Computed values

## Sc5Pd2 (Cccm)
r2SCAN meta-GGA results
volume: 21 A^3/atom

## AsCdInS (Pca2₁)
r²SCANh results
volume: 27 A^3/atom

## Ga4SnSb2Te (I-42m)
HSEsol results
volume: 29 A^3/atom

## AcMg (Pm3̄m)
r2SCAN meta-GGA results
volume: 35 A^3/atom

## BiCaHg₂ (I4/mmm)
r2SCAN meta-GGA results
volume: 27 A^3/atom

## Sc3Zr2Si3 (P63/mcm)
r2SCAN meta-GGA results
volume: 20 A^3/atom

## Ag₂F₆GaNa (P2₁/c)
r²SCAN0 results
volume: 13 A^3/atom

## Li₇O₁₆W₅ (P1)
r²SCAN+U results
volume: 10 A^3/atom

## Mg2HgCdS4 (I-42m)
HSE06 hybrid DFT results
volume: 24 A^3/atom

## NbSi₂Ti₂ (P4/mbm)
r2SCAN meta-GGA results
volume: 15 A^3/atom

## PTm (Fm3̄m)
r2SCAN meta-GGA results
volume: 22 A^3/atom

## Hg₂Mg₃Se₅ (Imm2)
r2SCAN meta-GGA results
volume: 28 A^3/atom

## Al₆Co₅ (P3̄m1)
r2SCAN meta-GGA results
volume: 12 A^3/atom

## Mg₂O₇V₂ (C2/c)
HSE06 hybrid DFT results
volume: 13 A^3/atom
experiment: Mg2O7V2 (P-1): volume 12.13 Å³/atom (diffraction)

## OSiSr₃ (Pnma)
PBE0 results
volume: 26 A^3/atom
experiment: volume 25.54 Å³/atom (diffraction)

## Cd₂GaPd (F4̄3m)
r2SCAN meta-GGA results
volume: 18 A^3/atom